EAM (force field) predicts that FePd3Ni3Al (P-4m2) (remark: without LO-TO splitting) has a highest-frequency Γ mode without LO–TO splitting of 293 cm^-1.

PBE+D3(BJ) predicts that In4Te2SeS (Cm) (remark: without LO-TO splitting) has a highest-frequency Γ mode without LO–TO splitting of 263 cm^-1.

SevenNet-l3i5 (machine-learned potential) predicts that CoFe (P-6m2) ((0001) in-plane biaxial strain of -1.5%, no out-of-plane cell relaxation) (remark: without LO-TO splitting) has a highest-frequency Γ mode without LO–TO splitting of 327 cm^-1.

PBE predicts that B2 TaRu (Pm-3m) (remark: without LO-TO splitting) has a highest-frequency Γ mode without LO–TO splitting of 137 cm^-1.

PBEsol predicts that B2 AuZn (under biaxial strain of -3.6% in the (001) plane) (remark: without LO-TO splitting) has a highest-frequency Γ mode without LO–TO splitting of 159 cm^-1.

GFN1-xTB (tight binding) gives anatase titanium dioxide (I41/amd) (under biaxial strain of +1% in the (001) plane) (remark: without LO-TO splitting) a highest-frequency Γ mode without LO–TO splitting of 515 cm^-1. Experiment gives unstrained TiO2 (anatase, I41/amd) a highest zone-centre phonon of 639 cm⁻¹ (powder, Raman).

PBEsol gives HZO (Cmmm) (remark: without LO-TO splitting) a highest-frequency Γ mode without LO–TO splitting of 782 cm^-1.

PET-OMAD-S (machine-learned potential) predicts that NaBiO2 (C2/c) (remark: without LO-TO splitting) has a highest-frequency Γ mode without LO–TO splitting of 445 cm^-1.

PET-MAD-S 1.6+D3(BJ) (machine-learned potential) predicts that B1 aluminum nitride (under biaxial strain of -3% in the (001) plane) (remark: without LO-TO splitting) has a highest-frequency Γ mode without LO–TO splitting of 599 cm^-1. When AlN (F-43m) is measured, the highest zone-centre phonon is 646 cm⁻¹ (film, infrared spectroscopic ellipsometry).

revPBE+D3(BJ) predicts that wurtzite indium antimonide (under biaxial strain of -0.5% in the (11-20) plane) (remark: without LO-TO splitting) has a highest-frequency Γ mode without LO–TO splitting of 185 cm^-1. When unstrained InSb (F-43m) is measured, the highest zone-centre phonon is 184.8 cm⁻¹.

PET-OMat-S (machine-learned potential) predicts that rock-salt vanadium carbide (remark: without LO-TO splitting) has a highest-frequency Γ mode without LO–TO splitting of 562 cm^-1.

r²SCAN gives B2 NiAl (Pm-3m) (at 3 GPa) (remark: without LO-TO splitting) a highest-frequency Γ mode without LO–TO splitting of 319 cm^-1.